Computed values

Crystal	Space group	Case	Theory	Remark	Result	experiment
CuTi2	I4/mmm	-	RPBE	-	lattice parameter a 2.964 angstrom; cell parameter along the c axis 10.880 angstrom	a = 2.943, c = 10.784 Å
zinc blende Al0.67Sc0.33N with Be on 2.08% of the cation sites and O on 2.08% of the anion sites	-	stress-free, one quasi-random Al31Sc16BeN47O cell	DFT-LDA	not checked against measurements	lattice parameter a 4.489 angstrom	-
wurtzite Al0.75Sc0.25N with Zn on 18.8% of the cation sites and compensating vacancies on 6.25% of the N sites	-	stress-free, one quasi-random Al27Sc12Zn9N45 cell	HSE	not checked against measurements	lattice parameter a 3.276 angstrom; cell parameter c 5.068 angstrom	-
wurtzite GaN with Zn on 8.33% of the cation sites and Si on 8.33% of the cation sites	-	(0001) film at 0% biaxial strain, one quasi-random Ga40Zn4Si4N48 cell	r²SCAN	not checked against measurements	lattice parameter a 3.169 angstrom; cell parameter c 5.168 angstrom	-
Pca21-phase ZrO2 doped with 6.25% La and 6.25% Al (cation-site basis) and containing 3.12% compensating O vacancies (O-site basis)	-	stress-free, one quasi-random Zr28La2Al2O62 cell	r2SCAN+rVV10	not checked against measurements; the polar phase is strongly distorted	lattice parameter a 5.276 angstrom; cell length b 5.097 angstrom; cell parameter c 5.124 angstrom	-
Si-doped wurtzite Al0.75Sc0.25N with Si on 18.8% of cation sites and charge-compensating vacancies on 6.25% of cation sites	-	stress-free, one quasi-random Al24Sc12Si9N48 cell	r²SCAN	not checked against measurements	lattice parameter a 3.228 angstrom; cell parameter c 4.863 angstrom	-
rocksalt MgO/BeO (110) superlattice	-	3 and 1 cation planes in turn, stress-free, space group Pm, pseudocubic axes a ≤ b	DFT-LDA	not checked against measurements	lattice parameter a 4.091 angstrom; unit-cell dimension b 4.091 angstrom; unit-cell edge length c 4.206 angstrom; formula-unit volume 17.58 Å³; maximum absolute deviation of the lattice angles α, β, γ from 90° 1.5 deg	-
wurtzite AlN co-doped with Li (4.17% of cation sites) and P (4.17% of cation sites)	-	stress-free, one quasi-random Al44Li2P2N48 cell	GGA-PBEsol	not checked against measurements	lattice parameter a 3.107 angstrom; cell parameter c 4.975 angstrom	-
CaTiO3 with the perovskite structure	-	(001) film at +1% biaxial strain, space group P1, pseudocubic axes a ≤ b	GGA-PBEsol	not checked against measurements	lattice parameter a 3.842 angstrom; unit-cell dimension b 3.842 angstrom; unit-cell edge length c 3.783 angstrom; formula-unit volume 55.82 Å³; mean octahedron–anion–octahedron bond angle 153.8 deg; maximum absolute deviation of the lattice angles α, β, γ from 90° 1.1 deg	-
wurtzite AlN with Ca on 12.5% of the cation sites and Si on 12.5% of the cation sites	-	stress-free, one quasi-random Al36Ca6Si6N48 cell	r²SCAN	not checked against measurements	lattice parameter a 3.169 angstrom; cell parameter c 5.055 angstrom	-
planar-constrained hexagonal h-Ga0.75Sc0.25N with 2.08% of the cations replaced by In	-	stress-free, one quasi-random Ga35Sc12InN48 cell	r²SCAN	not checked against measurements	lattice parameter a 3.425 angstrom; cell parameter c 4.608 angstrom	-
wz-AlN with a cation-site Gd concentration of 8.33%	-	(0001) film at -2% biaxial strain, one quasi-random Al44Gd4N48 cell	DFT-LDA	not checked against measurements	lattice parameter a 3.088 angstrom; cell parameter c 5.071 angstrom	-
wurtzite AlN with Sc on 41.7% of the cation sites	-	(0001) film at +3% biaxial strain, one quasi-random Al28Sc20N48 cell	GGA-PBEsol	not checked against measurements	lattice parameter a 3.418 angstrom; cell parameter c 4.535 angstrom	-
wurtzite Al0.67Sc0.33N with Zn on 6.25% of the cation sites and compensating vacancies on 2.08% of the N sites	-	stress-free, one quasi-random Al29Sc16Zn3N47 cell	DFT-LDA	not checked against measurements	lattice parameter a 3.257 angstrom; cell parameter c 4.932 angstrom	-
AlB2-type magnesium diboride	-	-	GGA-PBEsol	-	lattice parameter a 3.0636 angstrom; cell parameter along the c axis 3.4976 angstrom	a = 3.086, c = 3.521 Å (hexagonal, P6/mmm, powder, 300 K, diffraction)
wurtzite AlN co-doped with Mg (8.33% of cation sites) and V (4.17% of cation sites)	-	stress-free, one quasi-random Al42Mg4V2N48 cell	r²SCAN	not checked against measurements	lattice parameter a 3.133 angstrom; cell parameter c 4.996 angstrom	-
polar o-HfO2 with 6.25% of the cations replaced by Er and 1.56% of the O sites left vacant as compensation	-	(001) film at +2% biaxial strain, one quasi-random Hf30Er2O63 cell	r2SCAN+rVV10	not checked against measurements	lattice parameter a 5.349 angstrom; cell length b 5.132 angstrom; cell parameter c 5.013 angstrom	-
Zn7Ta6	R-3m	-	r²SCAN	-	unit-cell parameter a referred to hexagonal axes 5.016 angstrom; lattice parameter c (hexagonal setting) 27.306 angstrom	-
layered hexagonal (held flat) AlN with Sc on 25% of the cation sites	-	clamped to the wurtzite phase's (0001) plane at -3% biaxial strain, one quasi-random Al36Sc12N48 cell	r²SCAN	not checked against measurements	lattice parameter a 3.127 angstrom; cell parameter c 4.677 angstrom	-
Hg2Mg	I4/mmm	-	r²SCAN	-	lattice parameter a 3.864 angstrom; cell parameter along the c axis 8.736 angstrom	a = 3.838, c = 8.799 Å (MoSi2 type)
polar orthorhombic Hf0.5Zr0.5O2 containing Si on 6.25% of cation sites and uncompensated V_O on 1.56% of O sites	-	stress-free, one quasi-random Hf15Zr15Si2O63 cell	r²SCAN	not checked against measurements; the polar phase is strongly distorted	lattice parameter a 5.295 angstrom; cell length b 5.032 angstrom; cell parameter c 5.057 angstrom	-
wz-Al0.75Sc0.25N with a cation-site Y concentration of 16.7%	-	(0001) film at -2% biaxial strain, one quasi-random Al28Sc12Y8N48 cell	r2SCAN+rVV10	not checked against measurements	lattice parameter a 3.284 angstrom; cell parameter c 5.188 angstrom	-
zinc-blende-type GaN alloyed with Mg and Ti at cation fractions of 25% and 25%, respectively	-	stress-free, one quasi-random Ga24Mg12Ti12N48 cell	r2SCAN+rVV10	not checked against measurements	lattice parameter a 4.564 angstrom	-
GaRhY	Pnma	axes b < a < c	r²SCAN	-	lattice parameter a 6.799 angstrom; unit cell dimension b 4.316 angstrom; cell parameter along the c axis 7.702 angstrom	-
flat-layered hexagonal phase of AlN, with out-of-plane buckling not allowed	-	clamped to the wurtzite phase's (0001) plane at 0% biaxial strain	r2SCAN+rVV10	not checked against measurements	lattice parameter a 3.104 angstrom; cell parameter c 4.389 angstrom	-
Hf0.5Zr0.5O2:(In,Ta) in the polar Pca2₁ phase, on 12.5% and 12.5% of cation sites respectively	-	stress-free, one quasi-random Hf12Zr12In4Ta4O64 cell	r2SCAN+rVV10	not checked against measurements	lattice parameter a 5.251 angstrom; cell length b 5.024 angstrom; cell parameter c 5.062 angstrom	-
Hf0.5Zr0.5O2 in the polar orthorhombic Pca2_1 phase	-	stress-free, one quasi-random Hf16Zr16O64 cell	HSE	-	lattice parameter a 5.256 angstrom; cell length b 5.046 angstrom; cell parameter c 5.072 angstrom	-
(Ga, P) co-doped anatase TiO2 (1 Ga_Ti + 1 P_Ti in 8 f.u.)	-	lowest arrangement found, stress-free, space group P1, the ideal anatase cell's axes a ≤ b	DFT-LDA	not checked against measurements	lattice parameter a 3.623 angstrom; unit-cell dimension b 3.752 angstrom; unit-cell edge length c 9.902 angstrom; formula-unit volume 33.65 Å³; maximum absolute deviation of the lattice angles α, β, γ from 90° 0.4 deg	-
polar orthorhombic ZrO2 containing Ge on 6.25% of cation sites and uncompensated V_O on 1.56% of O sites	-	stress-free, one quasi-random Zr30Ge2O63 cell	r2SCAN+rVV10	not checked against measurements	lattice parameter a 5.286 angstrom; cell length b 5.048 angstrom; cell parameter c 5.087 angstrom	-
fcc Au0.917Ni0.083 with random site occupancy	-	-	r²SCAN	-	lattice parameter a 4.081 angstrom; mean d(Au-Au) 2.899 angstrom; average Au-Ni bond length, d_avg 2.821 angstrom; mean d(Ni-Ni) 2.882 angstrom	-
planar-constrained hexagonal h-AlN with 33.3% of the cations replaced by Gd	-	clamped to the wurtzite phase's (0001) plane at 0% biaxial strain, one quasi-random Al32Gd16N48 cell	r2SCAN+rVV10	not checked against measurements	lattice parameter a 3.350 angstrom; cell parameter c 5.095 angstrom	-
Be2Ta3	P4/mbm	-	GGA-PBEsol	-	lattice parameter a 6.446 angstrom; cell parameter along the c axis 3.3225 angstrom	a = 6.5, c = 3.32 Å (U3Si2 type)